Calculated properties

Crystal	Symmetry	Theory	Result	lab value
NaCaBe2F7	Pna21	r2SCAN0	theoretical least direct gap 11.09 eV; density 2.66 g/cm³; energy above competing phases 14 meV/atom	-
BeMgTe₂	I4̄2d	hybrid DFT (HSE06)	theoretical least direct gap 2.86 eV	-
Ba2CdZnO2S2	I-4m2	DFT (r2SCAN)	theoretical least direct gap 2.05 eV	-
TlCuF3	I4/mcm	DFT (r2SCAN)	theoretical least direct gap 1.68 eV	-
SnRbI₃	Cmcm	DFT (r2SCAN)	theoretical least direct gap 2.12 eV	-
Na2PdC2	P-3m1	HSEsol	theoretical least direct gap 1.68 eV; density 3.30 g/cm³; energy above competing phases 83 meV/atom	smallest direct gap = 2.09 eV (powder, diffuse reflectance)
BiBaO₂Br	P4/mmm	r2SCAN+rVV10	theoretical least direct gap 2.32 eV	-
pyrite-type RuTe₂	-	r2SCAN+rVV10	theoretical least direct gap 0.48 eV	-
NbTi₂La₂RbO₁₀	P4mm	DFT (r2SCAN)	theoretical least direct gap 2.40 eV	-
Ruddlesden-Popper ZrBa₂S₄	-	r2SCAN+rVV10	theoretical least direct gap 1.04 eV	-
NbNa₃O₄	Pmn2₁	hybrid DFT (HSE06)	theoretical least direct gap 5.77 eV	-
Li₆AsF₃	P4/nmm	hybrid DFT (HSE06)	theoretical least direct gap 1.40 eV	-
PbNa₂P₄O₁₂	P4/nbm	hybrid DFT (HSE06)	theoretical least direct gap 6.56 eV; density 3.78 g/cm³	-
CuCdO₄H₄	P2₁	hybrid DFT (HSE06)	theoretical least direct gap 3.72 eV	-
PtCoRb₂F₆	P4/mmm	r2SCAN+U	theoretical least direct gap 1.75 eV	-
MnLi₂KS₄	I4̄2m	DFT (PBE)	theoretical least direct gap 0.97 eV	-